Calculated properties

According to DFT (PBEsol), wurtzite HgS (remark: without LO-TO splitting) has a highest zone-center phonon frequency of 284 cm⁻¹. In the lab, HgS (P3121) shows a highest zone-centre phonon of 342 cm⁻¹ (Raman and infrared spectroscopy).

At the EAM (force field) level, Cu3Pt2 [P-3m1] shows a shear modulus (Hill average) of 9.38 GPa, a Young's modulus (Hill average) of 27.57 GPa, an elastic constant C11 of 182.1 GPa, an elastic constant C12 of 179.6 GPa, an elastic constant C13 of 109.5 GPa and an elastic constant C33 of 211.8 GPa.

According to DFT (LDA), berndtite (SnS2) [P-3m1] has a mean electron effective mass of 0.32 electron masses.

At the DFT (PBEsol) level, InB3N4 [P-43m] shows a Poisson's ratio (Hill average) of 0.271, a Vickers hardness (empirical estimate) of 22.69 GPa, a longitudinal speed of sound in a polycrystal of 9.499 km/s, a transverse speed of sound in a polycrystal of 5.326 km/s and an elastic Debye temperature of 883.7 K.

At the PET-OMAD-S (machine-learned potential) level, NiAs-type SnAu (+2% isotropic strain within the (11-20) plane) shows an energy relative to the unstrained cell of 5.522 meV/atom and a mean in-plane stress, positive in tension of 1.917 GPa.

At the DFT (PBEsol) level, vacancy-ordered double perovskite SnCs2Br6 (remark: without LO-TO splitting) shows a highest zone-center phonon frequency of 206 cm⁻¹. Measurements on it find a highest zone-centre phonon of 222 cm⁻¹ (298 K, nu3 (t1u) mode).

According to DFT (PBEsol), zinc blende BP (+1.6% axial strain in the [001] direction) has a bulk modulus of 163 GPa. Experiment gives unstrained BP (F-43m) a bulk modulus of 173 GPa.

According to DFT (PBEsol), D022 TiAl3 [I4/mmm] (-2% uniaxial strain along [110]) has a mean transverse strain of 0.213 %.

At the PBEsol+D3 level, AuCs [Pm-3m] (-1.2% axial strain in the [001] direction) shows a theoretical band gap of 0.63 eV. In the lab, unstrained AuCs (Pm-3m) shows a band gap of 2.5 eV.

According to DFT (PBE), LuAsO4 [I4_1/amd] has a volume of 13.1 Å³ per atom. When it is measured, the volume is 12.53 Å³/atom (diffraction).

According to MACE-MPA-0 (machine-learned potential), NaCl-type SrS (+1% axial strain in the [001] direction) has an energy relative to the unstrained cell of 0.842 meV/atom and a uniaxial stress, positive in tension of 0.946 GPa.

At the PET-OMAD-S (machine-learned potential) level, m-NbLaO4 shows a volume of 14.0 Å³ per atom. As measured, it has a volume of 13.95 Å³/atom (diffraction).

According to PET-MAD-S 1.6 (machine-learned potential), δ-TiH2 [Fm-3m] has a volume of 7.2 Å³ per atom. As measured, it has a volume of 7.25 Å³/atom (diffraction).

According to DFT (PBEsol), rock salt LiCl has a mean electron effective mass of 0.46 electron masses.

At the LAK level, WVCS [R3m] shows a formation energy of -0.31 eV per atom.

According to DFT (r2SCAN), B19 IrMo has a volume of 14.8 Å³ per atom. Experiment gives it a volume of 14.64 Å³/atom (diffraction).